Computed values

Within PET-OMat-S (machine-learned potential), orthorhombic In5AlP6 [Immm, #71] is found to have a softest optical mode frequency at q = 0 (negative if unstable) of -105.8 1/cm. Within DFT (LDA), rhombohedral Bi3SbTe6 [R3m, #160] ((0001) biaxial strain, ε = -0.5%) is found to have a calculated bandgap of 0.30 eV. orthorhombic VNbO4 [Cmmm, #65] ((001) biaxial strain, ε = +2.4%) was studied in DFT-PBEsol, where its electronic density of states near the Fermi level (within about 0.2 eV) equals 0.519 states/eV per atom, its spin polarisation near the Fermi level equals 78.39 %, its maximum site-projected spin moment equals 1.432 μB, its energy relative to the unstrained structure equals 13.64 meV per atom and its average of the two in-plane principal stresses (tension taken as positive) equals 8.707 GPa. hexagonal SbNbS4 [P-6m2, #187] ((0001) biaxial strain, ε = +2%) was studied in DFT (LDA) (remark: without LO-TO splitting), where its highest phonon wavenumber at q = 0 (without LO–TO splitting) equals 365 1/cm. Within CHGNet 0.3.0 (machine-learned potential), rhombohedral ZrMoC2 [R-3m, #166] (uniaxial [0001] strain of -3.6%) is found to have a cell volume per atom of 11.5 Å3/atom. alpha-quartz SiO2 [P3_121, #152] was studied in PBE+D3(BJ) (remark: doubtful), where its hole effective mass m_h* harmonically averaged over directions equals 3.230 m_0. B2 TiPt [Pm-3m] (at 9 GPa) was studied in EAM (force field), where its cell volume per atom equals 15.8 Å3/atom. As measured, TiPt (Pm-3m) at ambient pressure has a volume of 16.26 Å³/atom (diffraction). Within PBE+D3(BJ), tetragonal ZnO [P4_2/mnm, #136] is found to have a mass density of 5.320 g/cm^3, a nearest-neighbor distance averaged over all atoms of 1.956 Å, a cell length a of 5.564 Å, a c lattice constant of 3.282 Å and a minimum distance from Zn to any other atom of 1.956 Å. Measurements on ZnO (phase not stated) find a density of 5.68 g/cm³ (single crystal, hexagonal, class 6mm).